First-principles data

| Compound | Space group | observed | Theory | Remark | Result |
|---|---|---|---|---|---|
| wadeite-type Rb2TiSi3O9 | - | - | HSE06 | - | calculated least direct gap 5.10 eV; calculated band gap with spin-orbit coupling 5.10 eV |
| Ag4HgGe2S7 | Cc | density 5.321 g/cm³ (monoclinic, calculated from X-ray cell) | r2SCANh | - | calculated least direct gap 1.64 eV; calculated band gap with spin-orbit coupling 1.57 eV; density 5.24 g/cm³; energy above competing phases 1 meV/atom |
| Ge3P4 | P-43m | - | r2SCANh | - | calculated least direct gap 0.90 eV; calculated band gap with spin-orbit coupling 0.86 eV; density 3.99 g/cm³; energy above competing phases 49 meV/atom |
| Ba6ZrO8 | Fm-3m | - | HSE06 | - | calculated least direct gap 4.00 eV; calculated band gap with spin-orbit coupling 3.92 eV |
| BaMgTe2 | Pnma | - | HSE06 | - | calculated least direct gap 1.95 eV |
| anhydrite (CaSO4) | Cmcm | - | HSE06 | - | calculated least direct gap 8.70 eV |
| NaSr3NbO6 | R-3c | - | HSE06 | - | calculated least direct gap 4.95 eV |
| Mn2FeTaO6 | R3 | - | HSE06 | - | calculated least direct gap 2.71 eV; calculated band gap with spin-orbit coupling 2.69 eV |
| InAsSe | Pbam | - | HSE06 | - | calculated least direct gap 1.59 eV; calculated band gap with spin-orbit coupling 1.54 eV; density 5.03 g/cm³; energy above competing phases 29 meV/atom |
| spinel CdFe2O4 | Fd-3m | CdFe2O4 (alloy, Fd-3m): smallest direct gap 2.1 eV (film, 130 nm, optical absorption) | HSE06 | - | calculated least direct gap 3.46 eV |
| double perovskite Ba2YSbO6 | Fm-3m | - | HSE06 | - | calculated least direct gap 5.83 eV; calculated band gap with spin-orbit coupling 5.83 eV; density 6.48 g/cm³; energy above competing phases -95 meV/atom |
| kesterite Cu2ZnSnSe4 | I-4 | band gap 1.05 eV (kesterite, direct, at zone centre, diffuse reflectance and transmission) | r2SCAN+rVV10 | - | calculated least direct gap 0.08 eV |
| CuHg2BS4 | I-4 | - | HSE06 | - | calculated least direct gap 1.29 eV |
| Zr3GeO8 | I-42m | - | HSE06 | - | calculated least direct gap 5.97 eV; calculated band gap with spin-orbit coupling 5.77 eV; density 6.03 g/cm³; energy above competing phases 6 meV/atom |
| GaSiO3 | P-31m | - | r2SCANh | - | calculated least direct gap 5.46 eV; density 4.27 g/cm³; energy above competing phases 56 meV/atom |
| HgP2 | P63/mmc | - | r2SCANh | - | calculated least direct gap 0.86 eV; calculated band gap with spin-orbit coupling 0.64 eV; density 6.14 g/cm³; energy above competing phases 53 meV/atom |
| Er2Be2GeO7 | P-421m | - | HSE06 | 4f levels left out | calculated least direct gap 6.31 eV |
| Hg3CrO6 | P-1 | - | HSE06 | - | calculated least direct gap 2.48 eV |
| Nd3BiO6 | Ia-3 | - | HSE06 | 4f levels left out | calculated least direct gap 3.52 eV |
| Ba2ZnTeO6 | Fm-3m | - | HSEsol | - | calculated least direct gap 2.93 eV; density 7.15 g/cm³; energy above competing phases -51 meV/atom |
| Cs2LiNbSe4 | Fddd | - | HSE06 | - | calculated least direct gap 2.69 eV |
| Ag2CdSnSeS3 | Pc | - | HSE06 | - | calculated least direct gap 1.47 eV |
| CuMg2InSe4 | I-42m | - | r2SCAN+rVV10 | - | calculated least direct gap 1.12 eV |
| ordered HgSe0.25S0.75 | Pmn21 | - | HSEsol | - | calculated least direct gap 0.23 eV; calculated band gap with spin-orbit coupling 0.21 eV; density 7.85 g/cm³; energy above competing phases 4 meV/atom |